Simulation summary

GGA-PBEsol gives Hf2SnN MAX phase (space group P63/mmc) a volume of 16.3 Å³/atom.

HSE gives Ta2Sr3O8 (space group C2/c) a volume of 15.3 Å³/atom.

r²SCAN gives Cd3MgO4 (space group P-43m) a volume of 15.1 Å³/atom.

HSE predicts that wittichenite-type Cu3SbS3 has a volume of 20.0 Å³/atom. In experiments on Cu3SbS3 (I-43m), the volume is 19.51 Å³/atom (diffraction).

r2SCANh predicts that Hf2LiN3 (space group Cmcm) has a volume of 13.4 Å³/atom.

r²SCAN gives Hf2ScSb (space group Cmcm) a volume of 23.0 Å³/atom.

r²SCAN gives K2Cd3GeP4 (space group Cm) a volume of 25.2 Å³/atom.

r2SCAN+rVV10 gives aragonite CaCO3 (space group Pnma) a volume of 11.0 Å³/atom. Measurements on it find a volume of 11.35 Å³/atom (diffraction).

GGA-PBEsol gives Zr6O (space group P-31m) a volume of 19.7 Å³/atom.

rev-vdW-DF2 gives Ga2HgSe2 (space group R-3m) a volume of 27.4 Å³/atom.

r²SCAN gives Al2Pd2MgLi (space group P-3m1) a volume of 14.6 Å³/atom.

r²SCAN predicts that Cu2PSe4 (space group I-42m) has a volume of 22.5 Å³/atom.

r²SCAN predicts that PdAl7Ru8O32 (space group P-1) has a volume of 9.9 Å³/atom.

r²SCAN gives Fe4TmGe2 (space group P42/mnm) a volume of 14.9 Å³/atom.

r2SCAN+rVV10 gives AuRh (space group P4/mmm) (NM calculation) a volume of 15.3 Å³/atom.

r2SCAN+rVV10 predicts that Cu3TaTe4 (copper tantalum telluride) (space group P-43m) has a volume of 25.7 Å³/atom.